LaAgW2O8 [I-4, #82]; HSE06; calculated lowest direct bandgap 4.796 eV
Bi3SbO2S4 [Cm, #8], P = 1.5 GPa; sX-LDA; calculated lowest direct bandgap 1.656 eV
CO2 [Pbcn, #60], P = 1 GPa; HISS; calculated lowest direct bandgap 9.419 eV
Cr2S3Se [P3m1], -0.5% biaxial strain in the (0001) plane; optB88-vdW; calculated lowest direct bandgap 0.576 eV
TeO2 [C2/c, #15], shear strain of +3% between the [100] and [010] directions; DD-r²SCANH; calculated lowest direct bandgap 5.580 eV; vs experiment: unstrained TeO2 (alpha-TeO2 (paratellurite), P41212): smallest direct gap = 3.79 eV (powder, diffuse reflectance spectroscopy)
Sc3AlN4 [P2/m, #10], +1.5% isotropic strain within the (100) plane; WC; calculated lowest direct bandgap 0.170 eV
In2Ga2AlSb5 [C2221, #20]; SCAN0; calculated lowest direct bandgap 1.179 eV
36H-SiC, -2.25% biaxial strain in (0001), no Poisson relaxation; HSE06; calculated lowest direct bandgap 3.927 eV; energy relative to the unstrained structure 21.97 meV atom⁻¹; average in-plane stress (tensile positive) -15.96 GPa; vs experiment: unstrained SiC (cubic, F-43m): smallest direct gap = 6.0 eV (300 K)